{"compound": "triclinic B6 Ca3 Ge2 O18 Si1", "space_group": "P-1, No. 2", "method": "DFT-r2SCAN", "total magnetic moment per atom [μB per atom]": 0.00}
{"compound": "tetragonal Ge1 Mg1 Na2 O4", "space_group": "I-4, No. 82", "method": "DFT-HSE06", "total magnetic moment per atom [μB per atom]": 0.00}
{"compound": "monoclinic Li1 O6 Rh1 Si2", "space_group": "C2/c, No. 15", "method": "DFT-r2SCAN", "crystallographic density D_x [g cm⁻³]": 4.17, "energy above the convex hull of competing phases [meV atom⁻¹]": 31, "cohesive energy [eV/atom]": 5.71}
{"compound": "Ge3Te2O12", "space_group": "P-6", "method": "DFT-r2SCAN", "depth of the hole polaron level [eV]": 2.64, "stabilisation energy of the self-trapped hole relative to the delocalised hole [eV]": 1.13, "O-centered hole polaron level depth [eV]": 2.64}
{"compound": "monoclinic Mg1 O6 P2", "space_group": "C2/c, No. 15", "method": "DFT-r2SCAN", "average volume per atom [Å^3/atom]": 11.8}
{"compound": "cubic Cu3Cd2Ge (copper cadmium germanide)", "space_group": "P4_132, No. 213", "method": "revTPSS", "crystallographic density D_x [g cm⁻³]": 9.17, "density of states at the Fermi level [per eV per atom]": 0.27}
{"compound": "V2O5", "space_group": "P4/nmm", "method": "DFT-HSE06", "calculated smallest valence-to-conduction band separation at the same k-point [eV]": 2.33, "crystallographic density D_x [g cm⁻³]": 3.08, "energy above the convex hull of competing phases [meV atom⁻¹]": -39, "measured": "V2O5 (Pmmn): smallest direct gap = 2.3 eV (powder, diffuse reflectance); V2O5 (α, Pmmn): density = 3.4 g/cm³"}
{"compound": "cubic LiLaPd6B (lithium lanthanum palladium boride)", "space_group": "F-43m, No. 216", "system": "(331) surface plane", "method": "DFT-r2SCAN", "surface formation energy [J m⁻²]": 1.41}
{"compound": "tetragonal CaCu2O4 (calcium copper oxide)", "space_group": "P4/mnc, No. 128", "method": "DFT-HSE06", "calculated band gap [eV]": 2.84}
{"compound": "KTb3Cu8Si8", "space_group": "P4/mmm", "method": "DFT-r2SCAN", "K_0 [GPa]": 110}
{"compound": "cubic Ba2CuNbO6 (barium copper niobium oxide)", "space_group": "Fm-3m, No. 225", "system": "(111) surface plane", "method": "DFT-r2SCAN", "E_vac − E_VBM [eV]": 4.86}
{"compound": "columbite-type NiNb2O6", "method": "r²SCAN+U", "calculated smallest valence-to-conduction band separation at the same k-point [eV]": 3.54, "measured": "band gap = 2.2 eV (columbite-type orthorhombic)"}
{"compound": "rhombohedral Na3La4AgTe8 (sodium lanthanum silver telluride)", "space_group": "R3m, No. 160", "method": "r²SCAN+rVV10", "crystallographic density D_x [g cm⁻³]": 5.34, "energy above the convex hull of competing phases [meV atom⁻¹]": 34, "cohesive energy [eV/atom]": 4.21}
{"compound": "cubic La4PdGa12 intermetallic", "space_group": "Im-3m, No. 229", "system": "(411) surface plane", "method": "DFT-r2SCAN", "surface formation energy [J m⁻²]": 0.99}
{"compound": "tetragonal F9 K8 O6 Ta2 Tl3", "space_group": "I4mm, No. 107", "method": "DFT-r2SCAN", "optical dielectric constant calculated with r2SCAN": 2.89}
{"compound": "TiPd4In3", "space_group": "Pmmn", "system": "(001) surface", "method": "DFT-r2SCAN", "work function Φ [eV]": 4.61}